First-principles data

Calculations on AuTe2I (Pmma) (-2% biaxial strain in the (001) plane) with PBE (remark: doubtful) yield an average DOS within approximately ±0.2 eV of the Fermi level of 0.159 states/eV per atom. Measurements on MoB2 (R-3m) find a bulk modulus of 314 GPa (powder, synchrotron XRD in diamond anvil cell to 24.1 GPa). With SevenNet-0 (machine-learned potential), we obtain for MoB2 (P63/mmc) a bulk elastic modulus of 309 GPa. Calculations on CdMgSSe (P3m1) (+0.5% biaxial strain in the (11-20) plane) with LDA yield an average volume per atom of 25.2 Å3/atom. Experiment gives Nb0.5Mo0.5 (alloy, bcc, Im-3m) a Debye temperature of 380 K (calorimetric). Calculations on MoNb (Cmmm) with r²SCAN yield a polycrystalline shear wave velocity of 2.734 km s⁻¹ and a θ_D^el of 358.8 K.